Calculated properties

| Compound | Space group | Case | Theory | Result | lab value |
|---|---|---|---|---|---|
| D022 VAl3 | - | (100) face, t_film = 9.4 Å | DFT-PBE | workfunction 4.4 eV | - |
| C | P43212 | - | SCAN | mean atomic volume 6 Å³ per atom | C (Fd-3m): volume = 5.67 Å³/atom (323 K, diffraction) |